PBEsol+U+V gives Li₄V₃O₇ [P1] (element: V) a mean Hubbard parameter U from linear-response calculations of 6.00 eV, an average intersite interaction V with the ligands from linear-response theory of 1.09 eV and a d-state share of the valence band edge calculated with PBEsol+U+V of 47 %. HSE06 with spin-orbit coupling gives alpha-CsCl [Pm-3m] a valley splitting at the valence band maximum (HSE06) of 0.000 meV and an offset of the smallest direct gap above the band gap from the HSE06 hybrid functional with spin-orbit interaction of 0.00 eV. r2SCAN+rVV10 predicts that Ag2HgO2 [C2/c] (no spin) has a ΔHf of -0.2 eV atom⁻¹. r2SCAN+U gives Ni₆SeO₈ [Fm3̄m] a largest atom-resolved magnetic moment of 1.67 Bohr magnetons, a μ_0M_s of 0.00 T and a FM stabilisation energy against the most favourable competing order of -100 meV per magnetic atom. r2SCAN meta-GGA predicts that Na₂CoO₃ [Ama2] has an atomic volume of 15 Å³ per atom. HSE06 hybrid DFT predicts that CsTl₄I₅ [P4/m] has a theoretical VBM–CBM gap of 2.9 eV. r2SCAN+rVV10 gives Rb₂U₂O₇ (rubidium diuranate) [P2₁/m] an atomic volume of 17 Å³ per atom. In the lab, Rb2U2O7 (P21/c) shows a volume of 17.53 Å³/atom (diffraction). r2SCAN meta-GGA predicts that MgSiF₆ (magnesium hexafluorosilicate) [P312] has an electronic contribution to the dielectric constant from r2SCAN of 1.98. r2SCAN meta-GGA gives SrCrSb [Pnma] a mass per unit volume of 5.33 g/cm3, an energy relative to the most stable decomposition products of 106 meV atom⁻¹ and a cohesive energy of 3.28 eV atom⁻¹. r2SCAN+rVV10 gives Li₈Hg₃S₆ [C2] a magnetization M of 0.0 Bohr magnetons per atom. HSE06 hybrid DFT gives Na₂Ba₂W₃O₁₂ [P1] a theoretical Eg^dir of 6.14 eV. r2SCAN+rVV10 with independent particles and HSE06's gap, at long wavelengths gives Cs₂LiIr(CN)₆ [Fm3̄m] (gap: HSE06, wavelength: 589, thickness: 500) an index of refraction n(λ → ∞) at the independent-particle level of 1.71 and a zero-frequency birefringence at the independent-particle level of 0.000. G0W0 with spin-orbit coupling gives SbAsTe₂I₂ [Cm] a theoretical VBM–CBM gap of 1.1 eV. DFT (PBE) predicts that Nd₂CoNiGa₂ [Pmc2₁] has a mass per unit volume of 7.87 g/cm3, an energy relative to the most stable decomposition products of -1 meV atom⁻¹ and a total DOS at the Fermi energy of 0.74 per eV per atom. r2SCAN+rVV10 gives GdMgAu [P-62m] (remark: the magnetic order is undecided) a magnetization M of 2.6 Bohr magnetons per atom. r2SCAN meta-GGA gives TiV2Cd5B4 [P-6m2] a ΔHf of -0.5 eV atom⁻¹. r2SCAN+rVV10 predicts that Rb₂CuInCl₆ [R3] has a mass per unit volume of 3.56 g/cm3, an energy relative to the most stable decomposition products of 29 meV atom⁻¹ and a cohesive energy of 3.29 eV atom⁻¹. r2SCAN+U+rVV10 gives FeTiI4 [P-3m1] a ΔHf of -0.7 eV atom⁻¹. r2SCAN meta-GGA predicts that LiSrNb₂O₆F [I4̄m2] has a magnetization M of 0.0 Bohr magnetons per atom. r2SCAN+rVV10 predicts that Cs₂ZrCl₄F₂ [C2/m] has an atomic volume of 29 Å³ per atom. r2SCAN+U gives Mo7(PO4)2(P2O7)5 [C2/m] a mass per unit volume of 3.49 g/cm3, an energy relative to the most stable decomposition products of 18 meV atom⁻¹ and a total DOS at the Fermi energy of 0.08 per eV per atom. r2SCAN meta-GGA gives BAsS₄ [I4̄] a magnetization M of 0.0 Bohr magnetons per atom. PBEsol's bands and phonons, by Fröhlich's formula predicts that sphalerite-type cadmium telluride has a Fröhlich α (greater of the electron and hole values) of 0.5. r2SCAN+U predicts that Mg4Co2PtO8 [I4/mmm] has a ΔHf of -2.1 eV atom⁻¹.